Simulation summary

formula & space group & system & observed & method & remark & calculated energy gap [eV] \\
\hline
B2 ScRu & Pm-3m & - & - & HSE12s & - & 0.00 \\
epsilon-Ti$_{2}$N & P4$_{2}$/mnm & - & - & HISS & - & 0.00 \\
ZrBi$_{2}$SrO$_{6}$ & R3 & at a pressure of 4 GPa & - & evGW@r²SCAN & - & 4.37 \\
InMgTlCl$_{6}$ & P312 & - & - & HSE & - & 4.61 \\
Al$_{5}$In$_{2}$P$_{4}$As$_{3}$ & R3m & - & - & HSE & - & 1.38 \\
Be$_{2}$CdS$_{2}$Se & Imm2 & uniaxial strain ε = +1.6% along [100] & - & DD-r²SCANH & - & 3.38 \\
Zn$_{3}$HgSTe$_{3}$ & P3m1 & (10$\bar{1}$0) in-plane biaxial strain of +2.4% & - & HSE & - & 0.35 \\
Al$_{4}$Ag$_{3}$CuTa$_{4}$ & P2/m & - & - & GGA-PBEsol & - & 0.00 \\
Cs2Sb2SeTe3 & P1 & - & - & LDA & - & 1.14 \\
half-Heusler PtTiGe & - & (110) in-plane biaxial strain of -1.5% & - & HSE & - & 1.56 \\
AlB3N4 & P-4m2 & at 3 GPa & - & GGA-PBEsol & - & 3.12 \\
Ca2Au2PSb & P3m1 & at 4 GPa & - & vdW-DF-cx & - & 0.00 \\
CaF$_{2}$ & P$\bar{6}$2m & - & CaF2 (Fm-3m): band gap 12.0 eV (298 K) & DD-RSH-CAM+SOC & - & 13.37 \\
Ag$_{2}$SiS$_{3}$ & Cmc2$_{1}$ & - & - & AM05 & - & 1.23 \\
Sc$_{2}$SrO$_{4}$ & Ama2 & - & - & HSE & - & 5.01 \\
HfSnSi$_{2}$O$_{8}$ & C2/m & - & - & r²SCAN50 & - & 8.43 \\
BiCu$_{3}$Se$_{4}$ & I$\bar{4}$2m & - & - & HSE & - & 0.00 \\
half-Heusler RuZrSb & - & - & - & HSE & - & 0.00 \\
Hg$_{7}$S$_{2}$Se$_{3}$Te$_{2}$ & R3m & - & - & AK13 & - & 0.00 \\
Ta$_{2}$Mg$_{2}$O$_{7}$ & C2/m & - & - & HSE03+SOC & - & 5.38 \\
NiCu$_{2}$Ta$_{4}$ & Cmmm & - & - & GGA-PBEsol & - & 0.00 \\
ZnCa & P4/mmm & using the EuZn cell parameters & - & GGA-PBEsol & - & 0.00 \\
TaLaBa$_{2}$Se$_{6}$ & R$\bar{3}$ & - & - & evGW@r²SCAN & - & 1.70 \\
GaCaH$_{5}$ & P2$_{1}$ & (001) in-plane biaxial strain of +2% & - & DD-r²SCANH+SOC & - & 4.35 \\
CdZn3Hg2S5Se & Cm & +3.6% biaxial strain in the (001) plane, other dimensions held & - & HSE & - & 1.26 \\
Pb3MgSnS5 & R3m & on the lattice of Pb3CdSnS5 & - & SCAN & - & 0.51 \\
TiPbO$_{3}$ & R3m & - & - & r²SCAN+rVV10 & - & 2.43 \\
ZnAg$_{2}$GeS$_{4}$ & Pc & - & ZnAg2GeS4 (phase not stated): band gap 2.5 eV (powder) & DD-PBE0 & - & 2.29 \\
Ti2S3Se & Pm & - & - & HSE & doubtful & 0.25 \\
SnSi6C & P3m1 & at 10 GPa & - & HSE & - & 0.00 \\
Zn$_{2}$SrGe$_{2}$ & C2/m & - & Zn2SrGe2 (I4/mmm): band gap 0 eV (metallic, no gap) & HSE12s & - & 0.00 \\
AlCd$_{2}$LiSe$_{4}$ & I$\bar{4}$2m & - & - & GGA-PBEsol & - & 1.63 \\